Q: What does DFT (PBE) give for AlN (F-43m) (+0.8% biaxial strain in the (001) plane)?
A: The static permittivity is 9.
In the lab, AlN (F-43m) shows a static permittivity of 8.07 (film, from the ellipsometric dielectric function).

Task: estimate the DFT (PBEsol) result for trigonal magnesium cadmium zinc telluride (MgCdZnTe$_{3}$) (P3m1, trigonal) (remark: doubtful).
Answer: static permittivity 11

Q: What does DFT (LDA) give for tetragonal lutetium tantalum oxide (LuTaO$_{4}$) (I-4m2, tetragonal)?
A: The static permittivity is 40.
Experimentally, LuTaO4 (M'-type fergusonite, P2/a, P2/c) has a static permittivity of 16.2 (ceramic, 300 K, infrared reflectivity fit).

Q: What does DFT (PBE) give for tetragonal cadmium zinc selenide (CdZnSe$_{2}$) (P-4m2, tetragonal) (remark: doubtful)?
A: The static permittivity is 12.

Task: estimate the DFT (PBE) result for trigonal scandium indium yttrium nitride (ScInYN$_{3}$) (P-3m1, trigonal) (remark: doubtful).
Answer: static permittivity 58

Task: estimate the DFT (PBEsol) result for ZrGeO4 (Cmmm).
Answer: static permittivity 24

Q: What does DFT (PBEsol) give for 4H-SiC (P6$_{3}$mc, hexagonal) ((10-10)-plane biaxial strain: +0.5%)?
A: The static permittivity is 11.
Experiment gives unstrained SiC (4H, P63mc) a static permittivity of 10.

Task: estimate the DFT (PBEsol) result for GaAlP2 (Pmc21) (+2.4% uniaxial strain along [001]).
Answer: static permittivity 12

Q: What does DFT (PBEsol) give for cubic sodium cadmium bromide (Na$_{6}$CdBr$_{8}$) (Fm-3m, cubic) (lattice fixed to that of Na$_{6}$CdCl$_{8}$)?
A: The static permittivity is 5.

Task: estimate the DFT (PBEsol) result for GaAlAs2 (P3m1) (on the lattice of GaAlP2) (remark: doubtful).
Answer: static permittivity 12

Q: What does PBE+D3(BJ) give for cubic magnesium chloride (MgCl$_{2}$) (Fm-3m, cubic)?
A: The static permittivity is 24.

Task: estimate the DFT (PBE) result for trigonal ZrSiC$_{2}$ (P3m1, trigonal) (+3% [1-100] uniaxial strain) (remark: doubtful).
Answer: static permittivity 22

Task: estimate the DFT (PBE) result for rhombohedral lithium titanium oxide (Li$_{8}$TiO$_{6}$) (R-3, rhombohedral).
Answer: static permittivity 18

Q: What does DFT (PBEsol) give for rhombohedral K$_{2}$ClBr (R-3m, rhombohedral) ((0001)-plane biaxial strain: -3%)?
A: The static permittivity is 5.

Q: What does DFT (LDA) give for trigonal sodium palladium carbide (Na$_{2}$PdC$_{2}$) (P-3m1, trigonal) ((0001)-plane biaxial strain: +2.4%) (remark: doubtful)?
A: The static permittivity is 13.

Task: estimate the DFT (PBE) result for alpha-KBH$_{4}$ (F-43m, cubic) (uniaxial [110] strain of +2%, laterally clamped).
Answer: static permittivity 6

Task: estimate the DFT (PBEsol) result for K2NiF4-type Ca$_{2}$SiO$_{4}$ ((110)-plane biaxial strain: +2%).
Answer: static permittivity 18

Task: estimate the DFT (PBE) result for TiO2 (P41212) (at 4.5 GPa).
Answer: static permittivity 9
Experiment gives TiO2 (phase not stated) at ambient pressure a static permittivity of 100 (same at 1 MHz).

Q: What does DFT (PBE) give for cubic KO$_{4}$Cl (F-43m, cubic)?
A: The static permittivity is 11.
Measurements on KO4Cl (Pnma) find a static permittivity of 5.9 (298 K, at 2 MHz).

Q: What does DFT (PBEsol) give for Hf2ZrTiO8 (I-42m)?
A: The static permittivity is 52.

Q: What does DFT (PBEsol) give for monoclinic B$_{4}$As$_{3}$Sb (Cm, monoclinic) ((001)-plane biaxial strain: -2%) (remark: doubtful)?
A: The static permittivity is 11.

Q: What does DFT (PBE) give for trigonal mercury zinc sulfide (HgZn$_{3}$S$_{4}$) (P3m1, trigonal) (remark: doubtful)?
A: The static permittivity is 12.

Task: estimate the DFT (PBEsol) result for orthorhombic SnSiO$_{4}$ (Cmmm, orthorhombic).
Answer: static permittivity 13

Q: What does DFT (PBE) give for NaNbO3 (R3m)?
A: The static permittivity is 54.
Experiment gives NaNbO3 (perovskite, Pbcm) a static permittivity of 350.

Task: estimate the DFT (PBE) result for hexagonal La$_{2}$O$_{3}$ (+1% [0001] uniaxial strain).
Answer: static permittivity 31
Experiment gives unstrained La2O3 (hexagonal, P-3m1) a static permittivity of 30.

Q: What does DFT (PBEsol) give for 4H-ZnSe (remark: doubtful)?
A: The static permittivity is 10.
In the lab, ZnSe (F-43m) shows a static permittivity of 9.2 (300 K).

Task: estimate the PBE+D3(BJ) result for hexagonal GeSiC$_{2}$ (P-6m2, hexagonal) (+1.5% (0001) biaxial strain, out-of-plane dimension fixed).
Answer: static permittivity 16

Q: What does DFT (PBEsol) give for orthorhombic HfSiO$_{4}$ (Cmmm, orthorhombic)?
A: The static permittivity is 22.
As measured, HfSiO4 (amorphous) has a static permittivity of 11.

Task: estimate the DFT (PBE) result for rhombohedral HfSiC$_{2}$ (R3m, rhombohedral) ((0001)-plane biaxial strain: +1.5%).
Answer: static permittivity 17

Q: What does DFT (r2SCAN) give for Zr2N2S (P63/mmc) (+2.25% shear strain between [1-100] and [11-20])?
A: The static permittivity is 22.

Task: estimate the DFT (r2SCAN) result for 2H-AlCuO$_{2}$ (P6$_{3}$/mmc, hexagonal) (+2.4% (0001) biaxial strain, out-of-plane dimension fixed).
Answer: static permittivity 9
Experimentally, unstrained AlCuO2 (R-3m) has a static permittivity of 5.5 (single crystal, along c, polarized infrared reflectance).

Task: estimate the DFT (PBEsol) result for tetragonal barium hafnium zirconium oxide (Ba$_{2}$HfZrO$_{6}$) (P4/mmm, tetragonal) (+2.25% [001] uniaxial strain) (remark: doubtful).
Answer: static permittivity 68